Simulation summary

1. strontiofluorite (F2Sr), started as Pnma: r²SCAN (remark: doubtful: a label or description may not fit the structure that was computed) volume 16 Å³/atom; vs measured: volume 16.26 Å³/atom (diffraction)
2. GeSi2 [I41/amd]: PET-MAD-S 1.6 (machine-learned potential) volume 21 Å³/atom